First-principles data

formula & symmetry & case & functional & result & experiment \\
\hline
Al$_2$W$_3$Si$_4$ & C2 & - & DFT (r2SCAN) & formation energy from the elements -0.3 eV atom⁻¹ & - \\
VGe$_2$ & P6$_2$22 & - & DFT (r2SCAN) & average volume per atom 14 Å^3/atom & - \\
MnPtSb & F-43m & - & DFT (r2SCAN) & density ρ 10.28 g/cm^3; energy relative to competing phases -41 meV atom⁻¹; cohesive energy (E$_{coh}$) 4.41 eV atom⁻¹; D(E$_F$) 0.30 per eV per atom & density = 10.38 g/cm³ (C1b, slowly cooled from 850 C, ordered) \\
Ga$_2$AgLi$_2$(01-12) & R-3m & - & DFT (r2SCAN) & electron work function 3.3 eV & - \\
PdN$_6$O$_{14}$ & P2$_1$/c & - & hybrid DFT (HSE06) & calculated lowest direct bandgap 2.10 eV; calculated fundamental gap including spin–orbit effects 2.04 eV & - \\
BiSc3S6 & C2/c & - & the study of doping limits (r2SCAN+rVV10, against HSE06's band edges) & p-type doping limit above the VBM 0.61 eV; n-type doping limit below the conduction band minimum 0.66 eV; larger of the doping-limit offsets E$_C$ − E$_{lim}$(n) and E$_{lim}$(p) − E$_V$ 0.66 eV & - \\
Zn(NH$_3$)CO$_3$ & Pna2$_1$ & - & r2SCAN+rVV10 & average volume per atom 10 Å^3/atom & - \\
Ta$_2$Ni$_2$Mg$_2$O$_9$ & P-3c1 & - & r2SCAN+U+rVV10 & calculated lowest direct bandgap 3.98 eV; calculated fundamental gap including spin–orbit effects 3.92 eV & - \\
α-NaVO3 & C2/c & - & DFT (r2SCAN) & density ρ 2.92 g/cm^3; energy relative to competing phases -45 meV atom⁻¹; cohesive energy (E$_{coh}$) 5.36 eV atom⁻¹ & density = 2.91 g/cm³ (α, monoclinic, single crystal, calculated from measured cell, X-ray density) \\
Mg$_2$GeO$_4$ & Pnma & ion: Cu, by: interstitial, directions: 1 & a search for hops corrected in HSE06 (with a learned potential, which alone relaxed some or all structures) & lowest barrier to long-range interstitial Cu migration with the HSE06 hybrid functional 1.125 eV & - \\
Sc$_6$MgS$_8$ & Fm-3m & - & DFT (r2SCAN) & density ρ 3.26 g/cm^3; energy relative to competing phases 15 meV atom⁻¹; cohesive energy (E$_{coh}$) 5.40 eV atom⁻¹; D(E$_F$) 0.30 per eV per atom & - \\
Cu$_2$GaO$_5$B & P2$_1$/c & - & DFT (r2SCAN) & shear modulus G 56.1 GPa; E-modulus 150 GPa & - \\
RbO$_2$ & Immm & - & DFT (r2SCAN) & average volume per atom 20 Å^3/atom & RbO2 (I4/mmm): volume = 21.23 Å³/atom (diffraction) \\
Ti2AgBe2 & P4/mbm & (301) surface & DFT (r2SCAN) & electron work function 4.1 eV & - \\
PbCaO$_3$ & P-1 & - & DFT (r2SCAN) & shear modulus G 49 GPa; E-modulus 126 GPa & - \\
Co2Ir & Cmcm & - & DFT (r2SCAN) & formation energy from the elements 0.0 eV atom⁻¹ & - \\
Sn$_2$ZnMgAs$_4$ & I-4 & point defect $\mathrm{Ni_{i}}$ & the study of a defect (r2SCAN+rVV10, against HSE06's band edges) & ΔH$_f$ of the defect at E$_F$ = E$_{VBM}$ + E$_g$/2 in its most favorable growth limit 1.71 eV; formation energy of the interstitial with the Fermi level at midgap, referenced to the pure element 1.18 eV & - \\
Sr$_2$GeSe$_4$ & P2$_1$/m & - & r2SCAN+rVV10 & density ρ 4.76 g/cm^3; energy relative to competing phases 13 meV atom⁻¹; cohesive energy (E$_{coh}$) 4.18 eV atom⁻¹ & Sr2GeSe4 (orthorhombic): density = 4.66 g/cm³ (X-ray density from lattice parameters) \\
Cu$_9$SbAs$_2$S$_{12}$(114) & I-42m & - & DFT (r2SCAN) & specific surface energy 0.4 J/m2 & - \\
D022 VPd3 & I4/mmm & - & a learned potential, on slabs that it relaxed and DFT didn't & ⟨γ⟩_Wulff (MLIP-relaxed slabs, not DFT-relaxed) 2.36 J/m2; surface area share of the dominant form in the equilibrium morphology (slabs relaxed by ML potential, not DFT) 46.5 %; flatness of the equilibrium crystal shape from slabs relaxed with a machine-learning potential rather than DFT 1.02; equilibrium crystal shape (ECS) elongation from MLFF-relaxed slabs without DFT relaxation 1; sphericity of the equilibrium crystal shape from slabs relaxed with a machine-learning potential rather than DFT 0.96 & - \\
PbK$_2$Cl$_4$ & Pbam & - & r2SCAN+rVV10 & formation energy from the elements -1.9 eV atom⁻¹ & - \\
LiFePO4 & Pnma & - & r2SCAN+rVV10 & bulk modulus K 105 GPa & bulk modulus = 106 GPa (olivine, powder, equation of state) \\
Ba3Bi2Te2S4 & R-3m & - & r2SCAN+rVV10 & net magnetization 0.0 μB per atom & - \\
alpha-PtZr(010) & - & - & DFT (r2SCAN) & specific surface energy 1.7 J/m2 & - \\